Calculated properties

Crystal & Space group & Case & Functional & Result & lab value \\
\hline
Sn3CuAu3 & R-3 & - & r²SCAN+SOC & formation energy -0.02 eV per atom & - \\
AuRh2La2 & Cmmm & neutral point defect Va_La, supercell of 25 atoms & HSE06 & density of states within about 0.4 eV of the Fermi level 0.404 states/eV per atom & - \\
CoIr2Sc3 & P-3m1 & - & HSE06 & magnetic moment 0.10 μB per atom & - \\
PdLaMg2 & Cmcm & (1 1 0)-oriented surface, slab thickness = 11.9 Å & HSE06 & calculated band gap 0.00 eV & - \\
IrLaGe & P2_13 & - & r2SCAN & density of states within about 0.4 eV of the Fermi level 0.358 states/eV per atom & - \\
Ga3NiMg2 & Cmcm & (0 1 0)-oriented surface, slab thickness = 12.7 Å & PET-OMat-S (machine-learned potential) & surface energy 0.96 J/m² & - \\
orthorhombic europium(II) iodide & Pbca & - & r2SCAN & volume 41.3 Å³ per atom & EuI2 (Pnma): volume 41.82 Å³/atom (293 K, diffraction) \\
SrRh2B2N & I4/mmm & neutral B-on-N antisite, 30-atom cell & HISS & density of states within about 0.4 eV of the Fermi level 0.196 states/eV per atom & - \\